Computed values

At the GGA-PBE level, Ge₄S₃Se₅ (C2) shows an a-axis length of 11.24 Å, a b-axis lattice constant of 5.926 Å, a c lattice constant of 11.11 Å, a ρ_calc of 3.873 g cm⁻³, a mean NN distance of 2.320 Å and a lattice parameter β (conventional cell) of 115.0 deg.
According to RPBE, rutile VO₂ has a DOS near E_F (about ±0.2 eV) of 0.469 states/eV per atom, a spin polarisation in the vicinity of the Fermi level of 98.56 % and a largest local magnetic moment (spin contribution) of 1.032 Bohr magnetons.
According to GGA-PBEsol, the (010) surface of Ti2NbN3 (Immm) (8.6 Å film) has a DOS near E_F (about ±0.2 eV) of 0.523 states/eV per atom.
According to r²SCAN, a Na-on-Hf substitution (NaHf) in hafnium titanium nitride (HfTi₄N₅) (R-3m) (substituted fraction x = 1/4) has a DOS near E_F (about ±0.4 eV) of 0.370 states/eV per atom.
Experiment gives Pt (Fm-3m) a longitudinal speed of sound of 3.96 km/s (polycrystal, 293 K), a transverse speed of sound of 1.67 km/s (298 K) and a Debye temperature of 237 K (calorimetric). According to EAM (force field), Pt (Fm-3m) has a polycrystalline longitudinal sound velocity of 4.111 km/s, a S-wave velocity of the polycrystalline material of 1.700 km/s and a Debye temperature (elastic) of 231.9 K.
At the GGA-PBEsol level, a P-on-N substitution (PN) (next to 1 Hf, 3 Nb and 2 Ta) in hafnium tantalum niobium nitride (HfTaNb₄N₆) (Pm) (substituted fraction x = 1/12) shows a DOS near E_F (about ±0.4 eV) of 0.304 states/eV per atom.
At the HSEsol level, the (11-20) surface of Ga3As2Sb (P3m1) (8.2 Å film) shows an electron affinity of 3.87 eV.
At the GGA-PBEsol level, the (0001) surface of HfNi3 (R-3m) (12.7 Å film) shows a γ_surf of 2.41 J/m².
According to GGA-PBEsol, the (10-10) surface of cesium thallium iodide (CsTlI₂) (P-3m1) (t_film = 4.5 Å) (remark: doubtful: it includes the strain energy of another functional's geometry) has a γ_surf of 0.11 J/m².
According to GGA-PBE, strontium hafnium titanium oxide (Sr₃HfTi₂O₉) (P-3m1) has a highest Γ-point phonon frequency of the simulation cell of 825.5 cm^-1 and a hole effective mass (harmonic mean over directions) of 1.240 m₀.
At the r²SCAN level, a Bi-on-Nb substitution (BiNb) in Nb₂CN (R-3m) (substituted fraction x = 1/14) shows a DOS near E_F (about ±0.4 eV) of 0.298 states/eV per atom.
At the PBE+D3 level, a freestanding sheet of γ-InSe (R3m) (2 layers thick) shows an ionization potential of 5.63 eV.
At the PET-OMat-S+D3(BJ) (machine-learned potential) level, a sheet of BiSbSe3 (R3m) (2 layers) shows a cleaving energy of 0.37 J/m².
At the rev-vdW-DF2 level, the (100) surface of tungsten chromium silicide (WCrSi₄) (C2/m) (t_film = 11.5 Å) (remark: doubtful: it includes the strain energy of another functional's geometry) shows a γ_surf of 2.60 J/m².
At the HSE03 level, TaNbP2 (Pc) (remark: doubtful: it includes the strain energy of another functional's geometry) shows a ΔE_mix vs. I41md NbP and I41md TaP of -0.921 meV/atom.
According to GGA-PBEsol, hafnium titanium oxide (HfTi₃O₈) (C2/m) has an a-axis length of 9.270 Å, a b-axis lattice constant of 6.028 Å, a c lattice constant of 4.654 Å and a lattice parameter β (conventional cell) of 90.38 deg.
Measurements on YB2 (P6/mmm) find a = 3.304, c = 3.846 Å (diffraction) and a density of 5.07 g/cm³ (AlB2 type, calculated from lattice constants, X-ray density). At the r²SCAN level, AlB2-type YB₂ (P6/mmm) shows an a-axis length of 3.300 Å, a c lattice constant of 3.863 Å, a ρ_calc of 5.037 g cm⁻³, a mean NN distance of 2.175 Å and an Y–neighbour distance averaged over the 12 closest atoms of 2.713 Å.
At the GGA-PBEsol level, the Pt-Cu-Al compound PtCuAl₄ (P4/mmm) shows a heat of formation of -0.53 eV atom⁻¹.
At the WC level, the (010) surface of TaW (Cmmm) (9.2 Å film) shows a DOS near E_F (about ±0.2 eV) of 0.829 states/eV per atom.
At the GGA-PBEsol level, a neutral Cd-site vacancy (VCd) in wurtzite CdO (P6₃mc) (Cd-rich chemical potentials, 36 atoms per supercell, biaxial ε_∥ = -1% in (0001)) shows a defect formation enthalpy ΔH_f of 4.91 eV.
According to GGA-PBE, PtSeTe (P3m1) (remark: doubtful) has a DOS near E_F (about ±0.4 eV) of 0.321 states/eV per atom.
According to PET-OMAD-S (machine-learned potential), Hg5Se2Te3 (R3m) has an average volume per atom of 32.3 A^3/atom.
At the GGA-PBEsol level, the (100) surface of AgAuPdSn (Pmn21) (4.7 Å film) shows a γ_surf of 0.91 J/m².
According to GGA-PBEsol, the (001) surface of moganite (SiO₂) (t_film = 10.3 Å) has a mean NN distance of 1.586 Å, a distance between the top and bottom atomic planes of the slab of 9.084 Å and a shortest interatomic contact of 1.538 Å.
At the SevenNet-0+D3(BJ) (machine-learned potential) level, a GaIn₄As₂Sb₃(010) slab (Cm) (t_film = 4.4 Å) shows a γ_surf of 0.47 J/m².
At the GGA-PBEsol level, a neutral Al-site vacancy (VAl) (next to 2 Al, 4 Cu and 6 Ta) in Ta-Cu-Al compound TaCuAl (Amm2) (supercell size: 36 atoms) shows a DOS near E_F (about ±0.4 eV) of 0.688 states/eV per atom.
At the r²SCAN level, a (11-20)-cut slab of AlBN₂ (thickness ≈ 8 Å, indexed as {110} in the underlying cubic cell, Sb substituted for the outermost Al) shows an ionization potential of 5.39 eV.
According to RPBE, Ti₂CN (R-3m) has a DOS near E_F (about ±0.4 eV) of 0.336 states/eV per atom.
According to optB88-vdW, niobium tungsten sulfide (NbWS₄) (Cm) has a DOS near E_F (about ±0.2 eV) of 0.465 states/eV per atom.
At the RPBE level, a Sn-on-Ge substitution (SnGe) in WGeSi (I4mm) (substituted fraction x = 1/9) (remark: doubtful: it includes the strain energy of another functional's geometry) shows an energy of substitution of 1.23 eV.
According to rVV10, a freestanding sheet of cobalt palladium iodide (CoPd₅I₂) (I4/mmm) (1L) has a total magnetic moment per atom of 0.51 μB/atom.
At the GGA-PBEsol level, yttrium scandium tantalum oxide (YScTa₂O₈) (P2) shows an average volume per atom of 12.1 A^3/atom.